Compound	Space group	Case	Method	Remark	Result	measured
Mg2Bi	P6/mmm	-	r2SCAN	without LO-TO splitting	highest-frequency Γ mode without LO–TO splitting 252 cm^-1	-
spinel FeCr2S4	Fd-3m	at 2.5 GPa	PBE	-	largest on-site spin moment 2.882 μB	FeCr2S4 (Fd-3m) at ambient pressure: ordered moment = 4.2 μB (powder, for Fe, neutron diffraction)
orthorhombic Ti₅V₃Si₈	Cmmm, orthorhombic	-	PBEsol	without LO-TO splitting	highest-frequency Γ mode without LO–TO splitting 418 cm^-1	-
SnAl2GeO6	R3	-	HSE06@PBE	-	calculated min. direct gap 3.052 eV	-